Simulation summary

Sc8C3OS4 (R-3m)
functional: r²SCAN
modulus of rigidity: 98 GPa
E-modulus: 237 GPa

Ba2AuBi (Fm-3m)
functional: optB86b-vdW
crystal density: 8.04 g/cm3
decomposition energy (negative if stable): -2 meV per atom

Rh2VSn (I4/mmm)
functional: r²SCAN
total magnetic moment per atom: 0.00 μB per atom

InSe2 (P21/c)
functional: derived from AMSET without the carriers' screening of phonons (r2SCAN's bands fitted to HSE06's, with spin-orbit coupling), and from the phonons' Boltzmann equation (r2SCAN+rVV10)
peak n-type ZT at 600 K with the lattice thermal conductivity scaled from 300 K: 0.34

LuMn6Sn4Ge2 (P6/mmm)
functional: r²SCAN
bulk elastic modulus: 70 GPa

Sn4SbSe7 (P-3m1)
functional: Meep, on r2SCAN+rVV10
polarization extinction ratio (PER) of the wire grid at 248 nm: 23.6 dB
WGP transmittance at 248 nm: 46 %

defect chalcopyrite ZnGa2S4 (I-4)
functional: HSE06, of the electrons alone, at long wavelengths
Δn: 0.021
index of refraction (n): 2.283

TlAgHgSe3 (Cm), (1 1 1) surface
functional: r2SCAN+rVV10
surface energy σ: 0.38 J/m2

La2CrO6 (C2/c)
functional: r²SCAN
average volume per atom: 14.2 A^3/atom
experimental value: volume = 14.26 Å³/atom (diffraction)

SrRuO4 (I41/a), (001) surface
functional: r²SCAN
surface energy σ: 0.44 J/m2

Ti2SnO6 (P42/mnm)
functional: r²SCAN
high-frequency dielectric constant ε∞: 5.84
min ω_opt(Γ): -63 cm^-1
wavenumber of the highest vibrational mode at the Brillouin zone center with TO–LO splitting: 793 cm^-1

LiNbO3-type manganese titanate
functional: Boltzmann equation in r2SCAN+U
remark: without scattering by spins
κL,max/κL,min at 300 K from the r²SCAN+U phonon BTE: 1.03
lattice thermal conductivity along the least conductive direction at 300 K (BTE, r2SCAN+U): 7.40 W/m·K
average lattice thermal conductivity at 300 K from the Boltzmann transport equation with r2SCAN+U: 7.54 W/m·K
orientationally averaged lattice contribution to the thermal conductivity for a crystallite size of 50 nm at 300 K (DFT+U, r2SCAN functional): 4.3 W/m·K

ScCoGa5 (P4/mmm)
functional: r²SCAN
crystal density: 6.81 g/cm3
decomposition energy (negative if stable): -22 meV per atom
cohesive energy: 3.71 eV/atom
density of states at the Fermi level: 0.29 per eV per atom

Ra3Mo2O9 (R-3c)
functional: r²SCAN
bulk elastic modulus: 72 GPa

BiMg2GaN4 (Pmn21), (2 1 0) surface
functional: r²SCAN
surface energy σ: 1.48 J/m2

ErSi (erbium monosilicide) (Cmcm), (0 1 0) surface
functional: r2SCAN+rVV10
surface energy σ: 1.36 J/m2